First-principles data

crystal, space group, case, experimental value, method, remark, result
tetragonal HfO2, -, -, "HfO2 (monoclinic, P21/c): smallest direct gap = 5.61 eV (powder, 300 K, diffuse reflectance)", revPBE, -, calculated minimum direct band gap 4.897 eV
B2 TiCo, Pm-3m, -, -, WC, doubtful: the cell isn't fully relaxed, volume per atom 12.7 Å³ per atom
alpha-NaS, P-62m, -2% uniaxial strain along [1-100], -, PET-MAD-S 1.6 (machine-learned potential), -, "energy relative to the unstrained structure 1.116 meV/atom; uniaxial stress (+ tensile, − compressive) -0.830 GPa"
orthorhombic PtCu5, "Cmmm, #65", -2% uniaxial strain parallel to [001], -, r²SCAN, -, calculated electronic band gap 0.00 eV
ordered W0.5Mo0.5Te2, -, "freestanding sheet, ε_biax = +2.4% in plane", -, CHGNet 0.3.0 (machine-learned potential), -, "energy relative to the unstrained structure 7.526 meV/atom; average in-plane stress σ2D (+ tensile, − compressive) 1.194 N/m"
4H-SiC, "P63mc, #186", starting from P63mc structure 1, band gap = 3.26 eV (4H polytype), GFN1-xTB (tight binding), -, calculated electronic band gap 2.42 eV
rhombohedral TlBiS2, "R-3m, #166", under an applied pressure of 0.5 GPa, TlBiS2 (R-3m) at ambient pressure: band gap = 0.4 eV, HSE06@PBE, -, calculated minimum direct band gap 0.834 eV
L10 FeNi, P4/mmm, at 1.5 GPa, "Fe0.5Ni0.5 (alloy, Fm-3m) at ambient pressure: saturation moment per atom = 1.56 μB (single crystal, 300 K, disordered, volume magnetization)", DFT-LDA, -, magnetic moment per atom 1.44 Bohr magnetons per atom
rhombohedral AlV3O6, "R3, #146", +1.2% uniaxial strain parallel to [0001], -, GGA-PBE, -, a-axis length 4.952 Å; c 13.98 Å; density ρ 4.629 g/cm3; avg. NN distance rNN 1.940 Å; shortest Al nearest-neighbour distance 1.876 Å; maximum distance from Al to its first-shell neighbors 2.009 Å
monoclinic ordered Ge0.5Si2.5N4, "Pm, #6", -1.6% uniaxial strain parallel to [100], -, GGA-PBE, -, a-axis length 7.594 Å; cell length b 2.960 Å; c 7.751 Å; density ρ 3.550 g/cm3; avg. NN distance rNN 1.746 Å; shortest Si nearest-neighbour distance 1.725 Å
Zn2SSe, P63mc, +2% biaxial strain in the (0001) plane, -, Stillinger-Weber (force field), -, volume per atom 21.9 Å³ per atom
tetragonal Sr2ZrHfO6, "P4/mmm, #123", under an applied pressure of 8 GPa, -, GGA-PBEsol, doubtful, harmonic mean of the directional hole effective masses 1.183 m_e
trigonal NbSiC2, "P3m1, #156", "biaxial ε∥ = +1%, (0001) plane", -, r²SCAN, -, "near-Fermi-level density of states (DOS, window half-width ≈ 0.2 eV) 0.304 states/eV per atom; energy relative to the unstrained structure 2.689 meV/atom; mean in-plane normal stress in the tension-positive convention 3.661 GPa"
FeSbAs, Pmn21, +0.5% biaxial strain in the (001) plane, -, GGA-PBE, -, a-axis length 3.062 Å; cell length b 5.589 Å; c 6.256 Å; density ρ 7.834 g/cm3; avg. NN distance rNN 2.439 Å; shortest Fe nearest-neighbour distance 2.382 Å
trigonal In4Te2SeS, "P3m1, #156", -, -, PBE+D3, doubtful: the gap is so narrow that the bands may be crossed or inverted, calculated minimum direct band gap 0.169 eV
KTaO3, Pm-3m, +1% biaxial strain in the (001) plane, -, SevenNet-l3i5 (machine-learned potential), -, energy relative to the unstrained structure 3.619 meV/atom; mean in-plane normal stress in the tension-positive convention 4.332 GPa
GaSnAs2, R-3m, at 7.5 GPa, -, GGA-PBEsol, -, "near-Fermi-level density of states (DOS, window half-width ≈ 0.2 eV) 0.366 states/eV per atom"
Cu3Au-type Ni3Mn, -, -, -, GGA-PBEsol, -, K0 203 GPa
calcite-type CoCO3, -, "+3% strain along [0001], no Poisson relaxation", -, GGA-PBE, -, magnetic moment per atom 0.00 Bohr magnetons per atom
L10 NiZn, "P4/mmm, #123", -, -, optB88-vdW, -, "near-Fermi-level density of states (DOS, window half-width ≈ 0.2 eV) 0.308 states/eV per atom"
tetragonal Ag2HBr, "P4/nmm, #129", -, -, PBE+D3, without LO-TO splitting, highest optical phonon frequency at Γ 1594 cm^-1
hexagonal Mn3Fe3Sn2, "P-6m2, #187", "biaxial ε∥ = +3%, (0001) plane", -, GGA-PBE, doubtful: the cell may not be fully relaxed, c 4.281 Å; density ρ 8.017 g/cm3; avg. NN distance rNN 2.597 Å; shortest Sn nearest-neighbour distance 2.742 Å; maximum distance from Sn to its first-shell neighbors 2.829 Å; perpendicular strain ε⊥ along the (0001) normal 0.195 %
rhombohedral Al2Ni3P, "R-3m, #166", -, -, PET-OMat-S (machine-learned potential), without LO-TO splitting, highest optical phonon frequency at Γ 471 cm^-1
HfTiBN, R3m, +1% biaxial strain in the (0001) plane, -, GGA-PBEsol, -, "near-Fermi-level density of states (DOS, window half-width ≈ 0.2 eV) 0.226 states/eV per atom; Fermi velocity averaged over the Fermi surface 4.145 10⁵ m/s"